compound & symmetry & functional & elastic stiffness coefficient c$_{33}$ [GPa] & elastic stiffness coefficient c$_{44}$ [GPa] & elastic stiffness coefficient c$_{66}$ [GPa] & observed \\
\hline
B6O & R-3m & revTPSS & 467 & 177 & 230 & - \\
Bi12TiO20 & I23 & r²SCAN+D3 & 136 & 26.5 & 26.5 & C44 24 GPa (295 K) \\
cubic PbF$_{2}$ & - & r²SCAN0 & 117 & 24.9 & 24.9 & C44 24.54 GPa (fluorite, single crystal) \\
rock-salt TiN & Fm-3m & OFR2 & 631 & 173 & 173 & C44 170 GPa (cubic) \\
chalcopyrite CdGeAs$_{2}$ & - & AM05 & 78.0 & 39.7 & 38.4 & C33 86.6 GPa (single crystal), C44 42.1 GPa (chalcopyrite, single crystal, 290 K, ultrasonic wave velocity), C66 42.3 GPa (single crystal) \\
cubic RbBH$_{4}$ & F$\bar{4}$3m, No. 216 & r²SCAN0 & 34.5 & 5.9 & 5.9 & - \\
kosmochlor (CrNaSi$_{2}$O$_{6}$) & - & RPBE & 258 & 66.0 & 83.7 & - \\
monoclinic CrPbO$_{4}$ & - & MS2 & 66.6 & 25.7 & 17.5 & - \\
Ag & Fm$\bar{3}$m, No. 225 & optB88-vdW & 117 & 40.9 & 40.9 & C44 46.1 GPa (A1, single crystal, 298 K, adiabatic) \\
Mo$_{2}$BC & Cmcm, No. 63 & r²SCAN0 & 662 & 195 & 207 & - \\
B2 CoAl & Pm-3m & vdW-DF2 & 267 & 120 & 120 & - \\
rock-salt YbSe & - & PBE0 & 120 & 28.7 & 28.7 & - \\
H-phase Ti$_{2}$CS & - & BLYP & 324 & 131 & 107 & - \\
wurtzite GaN & P6$_{3}$mc, No. 186 & HSE & 401 & 100 & 117 & C33 399 GPa (wurtzite), C44 105 GPa (298 K), C66 122 GPa (wurtzite, Brillouin scattering) \\
β-GaS & P63/mmc & LAK & 64.5 & 6.4 & 46.7 & C33 38 GPa (Brillouin scattering by Polian et al.), C44 9.8 GPa (Brillouin scattering by Polian et al.), C66 44.3 GPa (Brillouin scattering by Polian et al.) \\
AuAgTe$_{4}$ & P2/c, No. 13 & rVV10 & 78.4 & 14.9 & 26.0 & - \\